Simulation summary

At the LDA level, LaScRu2O6 [R3] (remark: doubtful: it includes the strain energy of another functional's geometry) shows a ΔHf of -2.3 eV atom⁻¹.
According to PET-OMat-S+D3(BJ) (machine-learned potential), monoclinic SnF4 [C2/c, monoclinic] (at 4 GPa) (remark: without LO-TO splitting) has a top zone-centre optical mode of 521 cm⁻¹.
At the PBEsol+SOC level, orthorhombic CrPO4 [Cmcm, orthorhombic] (at 15 GPa) shows a maximum local spin moment of 2.778 μB and a maximum absolute m_orb over all atomic sites of 0.036 μB. Measurements on CrPO4 (Cmcm) find an ordered moment of 2.55 μB (for Cr, give or take 0.1, at 5 K, by neutron diffraction, on a powder).
At the HSE06 level, tetragonal Cu2CdO4 [I41/a, tetragonal] shows a calculated lowest direct bandgap of 1.679 eV.